B-vanadia in C2/c, monoclinic
functional: DFT-r2SCAN
volume per atom: 10 Å3/atom
experimental value: V2O5 (Pmmn): volume 12.65 Å³/atom (diffraction)

CsK2Sb in Fm-3m
functional: r2SCAN+rVV10
density ρ: 3.54 g cm⁻³
ΔE vs. competing phases: -33 meV/atom
E_coh: 1.95 eV per atom

MgAl2Te4 in R-3m, rhombohedral
functional: optB86b-vdW
density ρ: 4.51 g cm⁻³
ΔE vs. competing phases: 28 meV/atom

KHSe in P4mm, tetragonal
functional: r2SCAN+rVV10
formation energy from the elements: -0.8 eV per atom
experimental value: KHSe (R-3m): formation enthalpy -35.9 kcal/mol (298 K)